DFT results

In experiments on Ba2Cr7O14 (R-3m), the volume is 11.13 Å³/atom (diffraction). At the r2SCAN+U level, Ba2Cr7O14 (space group R-3m) shows a cell volume per atom of 11.6 Å³ per atom.